When CsHgScCl6 (P312) is calculated with HSE06, the computed smallest direct gap is 3.991 eV, the shear modulus (Hill average) is 4.34 GPa, the Young's modulus (Hill average) is 11.86 GPa, the elastic constant C11 is 27.88 GPa, the elastic constant C12 is 17.42 GPa and the elastic constant C13 is 10.07 GPa.
When In$_{6}$O$_{12}$W (#148) ((11-20) plane strained biaxially by -1.5%) is calculated with CAM-B3LYP, the computed smallest direct gap is 6.931 eV.
We ran MS-PBEl on hexagonal close-packed krypton and found that its computed smallest direct gap is 8.402 eV. Measurements on Kr (solid, Fm-3m) find a band gap of 11.7 eV (from Wannier series limit, n=2 and 3 lines, optical exciton series).
We ran HSE06 on Ca$_{2}$LaNaSe$_{4}$ (#65) and found that its computed smallest direct gap is 2.928 eV and its hole mass (harmonic mean over directions) is 0.555 m_e.
We ran DD-r2SCANH on C$_{6}$CoCs$_{2}$KN$_{6}$ (#225) and found that its computed smallest direct gap is 9.694 eV.
We ran HSE06 on Al$_{4}$Sb$_{2}$SeSn (#121) and found that its computed smallest direct gap is 1.563 eV and its hole mass (harmonic mean over directions) is 0.295 m_e.
When ordered AgCd$_{0.5}$Zn$_{1.5}$GaS$_{4}$ (#1) (uniaxially strained by +1.5% along [010]) is calculated with HSEsol, the computed smallest direct gap is 2.543 eV.
When Ruddlesden-Popper Ba$_{2}$O$_{4}$Zr (uniaxially strained by +2% along [001]) is calculated with LDA, the computed smallest direct gap is 3.301 eV.
When delta-gallium monoselenide (#186) is calculated with HSE06+D3, the computed smallest direct gap is 1.929 eV. Experiment gives GaSe (P63mc) a band gap of 3.0 eV (film, 2 layers, 77 K, scanning tunnelling spectroscopy).
We ran TASK on β-stannous sulfide (#63) (+1.6% strain along [010], no Poisson relaxation) and found that its computed smallest direct gap is 1.662 eV. Experiment gives unstrained SnS (orthorhombic puckered-layer (Pmcn), Pnma) a smallest direct gap of 1.28 eV (300 K, polarized reflection/transmission).
We ran HSE06 on Zn2HgS2Te (I-4m2) (at 6 GPa) and found that its computed smallest direct gap is 1.544 eV and its hole mass (harmonic mean over directions) is 0.266 m_e.
When Rb2TiClBr5 (I4mm) is calculated with rSCAN, the computed smallest direct gap is 1.812 eV.
When S$_{4}$Sc$_{2}$Sr (#97) is calculated with HSE06, the computed smallest direct gap is 2.810 eV.
When stannite-type Cu2HgSnTe4 (+1.2% uniaxial strain parallel to [001]) is calculated with HSE06, the computed smallest direct gap is 0.345 eV.
We ran OFR2 on SnGe2SeTe2 (P-3m1) (remark: doubtful: the gap is so narrow that the bands may be crossed or inverted) and found that its computed smallest direct gap is 0.065 eV.
We ran GW (G0W0 from LDA) on tin dibromide (#62) and found that its computed smallest direct gap is 3.461 eV. In experiments on SnBr2 (Pnma), the band gap is 3.4 eV (powder, 300 K, diffuse reflectance).
We ran HSE06 on Br$_{2}$PdSe$_{6}$ (#2) and found that its computed smallest direct gap is 1.517 eV.
When AlBN$_{2}$ (#39) is calculated with HSEsol, the computed smallest direct gap is 4.474 eV.
We ran LDA on BaBiFSe$_{2}$ (#129) and found that its computed smallest direct gap is 0.598 eV.
We ran MVS on B$_{3}$Ga$_{4}$P$_{7}$ (#146) (using the Ga$_{4}$B$_{3}$As$_{7}$ cell parameters) and found that its computed smallest direct gap is 2.698 eV.
When a freestanding sheet of ordered MoSSe$_{0.5}$Te$_{0.5}$ (both in-plane lattice constants changed by +0.8%) is calculated with HSE06, the computed smallest direct gap is 1.833 eV, the energy relative to the unstrained cell is 1.737 meV/atom and the mean in-plane stress, positive in tension is 1.209 N/m.
When H$_{12}$MgO$_{9}$Te (#146) is calculated with HSE06, the computed smallest direct gap is 5.985 eV.
When monoclinic AgCNS is calculated with r2SCAN+rVV10, the computed smallest direct gap is 2.945 eV.
When BiCuRb$_{5}$Sb (#160) is calculated with ωB97X, the computed smallest direct gap is 4.688 eV.
When β-acetonitrile (methyl cyanide) (external pressure of 2 GPa) is calculated with HSE12, the computed smallest direct gap is 8.543 eV and the hole mass (harmonic mean over directions) is 1.496 m_e.
We ran r2SCAN on AgGa$_{2}$PSe$_{2}$ (#119) ((001) plane strained biaxially by -0.5%) and found that its computed smallest direct gap is 0.761 eV.
When α-PbO2-type magnesium dihydride (uniaxially strained by +1.6% along [010]) is calculated with PBE0, the computed smallest direct gap is 5.758 eV.
When CaSiF6 (R-3) is calculated with sX-LDA, the computed smallest direct gap is 10.37 eV and the median energy of the optical transitions is 19.98 eV.
When MgCdTe2 (P-4m2) is calculated with HSE06, the computed smallest direct gap is 2.301 eV, the shear modulus (Hill average) is 14.05 GPa, the Young's modulus (Hill average) is 37.55 GPa, the elastic constant C11 is 61.05 GPa, the elastic constant C12 is 21.85 GPa and the elastic constant C13 is 32.32 GPa.
We ran HSE06 on ordered In$_{0.5}$Ga$_{0.5}$BN$_{2}$ (#156) and found that its computed smallest direct gap is 1.910 eV and its median energy of the optical transitions is 9.790 eV.
We ran HSE06 on AgSeTeY (#166) (using the LaAgSeTe cell parameters) and found that its computed smallest direct gap is 2.448 eV.
When AuBaFSe (#129) (using the BaAgSeF cell parameters) is calculated with r2SCAN, the computed smallest direct gap is 0.739 eV.